crystal & space group & system & measured & theory & remark & result \\
\hline
Y2AgCuO4 & C2/m & - & - & r²SCAN & - & atomic volume 15.9 A^3/atom \\
eta-Mo3Mn3C & - & - & - & GGA-PBEsol & - & magnetic moment per atom 0.12 μB/atom \\
La2Ni2Te5 & P63/mmc & - & - & r²SCAN+rVV10 & - & magnetic moment per atom 0.06 μB/atom \\
Mg2SiO4 & Pmma & - & Mg2SiO4 (forsterite, Pnma): band gap = 8.8 eV & HSE & - & calculated band gap 6.55 eV \\
HfAgSn2 & Pmma & - & - & r²SCAN & - & magnetic moment per atom 0.00 μB/atom \\
SnIr2O7 & Pm & - & - & r²SCAN+rVV10 & - & calculated band gap 0.00 eV \\
Mo3Ge2 & I4/mmm & - & - & r²SCAN & - & magnetic moment per atom 0.00 μB/atom \\
Th2SbTe & Fm-3m & - & - & r²SCAN+rVV10 & - & bulk modulus B_0 91 GPa \\
Y2Sc3Ni3 & Pbcm & - & - & r²SCAN & the magnetic order is undecided & magnetic moment per atom 0.04 μB/atom \\
Ni3ScF15 & R32 & - & - & r²SCAN & - & theoretical density 2.90 g/cm^3; decomposition energy (negative if stable) 20 meV atom⁻¹; cohesive energy per atom 3.73 eV/atom \\
Sc3B4C & R-3m & - & - & r²SCAN & - & theoretical density 3.65 g/cm^3; decomposition energy (negative if stable) 61 meV atom⁻¹; cohesive energy per atom 6.32 eV/atom; density of states at the Fermi level 0.16 per eV per atom \\
BiPa2S6(2-10) & P-1 & - & - & r²SCAN+rVV10 & - & γ_surf 0.61 J/m^2 \\
NbCo2As3 & P-6m2 & - & - & r²SCAN+rVV10 & - & atomic volume 14.7 A^3/atom \\
Ca3NbO5 & P21/c & - & - & HSE & - & largest atomic magnetic moment 0.39 μ_B; magnetization 0.00 T; min(E_non-FM) − E_FM -8 meV per magnetic atom \\
α-GeSe & Pnma & - & volume = 22.57 Å³/atom (diffraction) & r²SCAN+rVV10 & - & atomic volume 23.6 A^3/atom \\
Mn3AlC & Pm-3m & - & - & GGA-PBEsol & - & bulk modulus B_0 239 GPa \\
C14H6N6Se & P-1 & - & - & G0W0 with the Bethe-Salpeter equation (from r²SCAN) & estimated for the indirect exciton, with the direct one at 0.99 eV & calculated optical bandgap at the G0W0/BSE level 0.91 eV \\
NiCu3 & Cmmm & - & - & r²SCAN & the magnetic order is undecided & largest atomic magnetic moment 0.40 μ_B; magnetization 0.09 T; Fermi-level spin polarization magnitude 21 %; min(E_non-FM) − E_FM 0.0 meV per magnetic atom \\
CaMnBeP2 & P4/nmm & (102) surface & - & r²SCAN & - & γ_surf 0.60 J/m^2 \\
L10 FePd & - & - & - & r²SCAN & - & bulk modulus B_0 179 GPa \\
YNi2Au3 & Imm2 & - & - & r²SCAN & - & magnetic moment per atom 0.00 μB/atom \\
MnFe2 & Cmcm & (100) surface & - & r²SCAN & - & γ_surf 1.85 J/m^2 \\
Be3Zn3P4(012) & Pmm2 & - & - & GGA-PBEsol & - & γ_surf 0.49 J/m^2 \\
Zr2N2Te & P63/mmc & - & - & r²SCAN+rVV10 & - & theoretical density 6.76 g/cm^3; decomposition energy (negative if stable) -67 meV atom⁻¹; cohesive energy per atom 6.52 eV/atom; density of states at the Fermi level 0.09 per eV per atom \\
Bi4Fe2O9 & P-421c & - & - & r²SCAN+U & - & magnetic moment per atom 0.00 μB/atom \\
Ca2MnAl3(01-15) & R-3m & - & - & r²SCAN & - & work function 3.38 eV \\
Fe2AlSi4 & Fmm2 & - & - & r²SCAN & - & ΔH_f 0.05 eV/atom \\
CrNb14N15 & P-62m & double counting: following, bands: pbesol, kelvin: 600 & - & PBEsol+DMFT at 600 K & - & share of the density of states projected onto magnetic ions at the poorer gap edge in dynamical mean-field theory (0 if there is no gap or a wide band sets it) 0.00 % \\
ZnSc2CrO6 & P21/c & - & - & r²SCAN+U & - & calculated band gap 0.73 eV \\
CaNiAu5As3 & Pm & - & - & r²SCAN & - & magnetic moment per atom 0.00 μB/atom \\
GaAlO3 & Pna21 & - & - & r²SCAN & - & magnetic moment per atom 0.00 μB/atom \\
CuMg4Mo6N12 & P312 & - & - & GGA-PBEsol & - & bulk modulus B_0 231 GPa \\